orthorhombic TiPdGe (space group Pnma)
functional: r2SCAN meta-GGA
length of lattice vector a: 6.402 angstrom
lattice parameter b: 3.845 angstrom
lattice parameter c: 7.555 angstrom
density: 8.105 g/cc
avg. NN distance r<sub>NN</sub>: 2.524 angstrom
shortest Ge nearest-neighbour distance: 2.458 angstrom
experimental value: a = 6.371, b = 3.857, c = 7.537 Å (X-ray diffraction, on the paper's own axes)

tetragonal Ba<sub>2</sub>OsP<sub>2</sub> (space group I4/mmm)
functional: r2SCAN meta-GGA
length of lattice vector a: 4.623 angstrom
lattice parameter c: 14.55 angstrom
density: 5.626 g/cc
avg. NN distance r<sub>NN</sub>: 2.626 angstrom
shortest Os nearest-neighbour distance: 2.203 angstrom
longest Os–X distance (X = first-shell neighbor): 2.203 angstrom